Simulation summary

With GGA-PBE, we obtain for Cd6Te2S3Se (Cm) (remark: doubtful: it includes the strain energy of another functional's geometry) an E_f of -0.55 eV per atom.
Calculations on a 2D sheet of ordered In0.5Ga0.5Se0.5Te0.5 (R3m) (layer count 1) with PBEsol+D3(BJ) (remark: doubtful: it includes the strain energy of another functional's geometry) yield an E_f of -0.17 eV per atom.
Calculations on MnFePdPt5 (Amm2) with MACE-MPA-0 (machine-learned potential) yield an E_f of -0.28 eV per atom.
Calculations on HfZrGe2O8 (I-4m2) with GGA-PBE yield an E_f of -2.57 eV per atom.
Calculations on SnGeSi (P3m1) with GGA-PBEsol yield an E_f of 0.11 eV per atom.
With GGA-PBEsol, we obtain for WTi3Si3Ge (Pm) (remark: doubtful: it includes the strain energy of another functional's geometry) an E_f of -0.44 eV per atom.
Calculations on SrZrO3 (Imma) with rSCAN (remark: doubtful: it includes the strain energy of another functional's geometry) yield an E_f of -3.65 eV per atom. Experiment gives SrZrO3 (Pnma) a formation enthalpy of -1778.2 kJ/mol (298 K).
Calculations on ZrScBC2 (Cmcm) with DFT-LDA (remark: doubtful: it includes the strain energy of another functional's geometry) yield an E_f of -0.69 eV per atom.
Calculations on Ti3Ta2NbC6 (P2/m) with PET-OMAD-S (machine-learned potential) yield an E_f of -0.87 eV per atom.
With r²SCAN, we obtain for ordered Hf0.5Ti0.5O2 (P2/c) an E_f of -3.53 eV per atom. In experiments on HfTiO4 (orthorhombic alpha-PbO2 type, disordered, Pbcn), the formation enthalpy is -2034 kJ/mol (powder, 298 K, oxide-melt solution calorimetry with tabulated oxide enthalpies).
With PET-OMAD-S (machine-learned potential), we obtain for ordered Mo0.5W0.5Si2 (Cmmm) an E_f of -0.53 eV per atom.
With rVV10, we obtain for a 2D sheet of ZnWO4 (C2/c) (layer count 1) an E_f of -2.01 eV per atom.
With WC, we obtain for SrCaCu3O5 (Imm2) (remark: doubtful: it includes the strain energy of another functional's geometry) an E_f of -1.52 eV per atom.
With WC, we obtain for theta-TaN (P-6m2) (remark: doubtful: it includes the strain energy of another functional's geometry) an E_f of -1.56 eV per atom. As measured, TaN (phase not stated) has a formation enthalpy of -252.3 kJ/mol (298 K).
With SCAN, we obtain for Ru2NiPt3Al6 (Cm) (remark: doubtful: it includes the strain energy of another functional's geometry) an E_f of -1.10 eV per atom.
Calculations on ordered In0.75Ga0.25Te0.5Se0.5 (C2) with DFT-LDA (remark: doubtful: it includes the strain energy of another functional's geometry) yield an E_f of -0.29 eV per atom.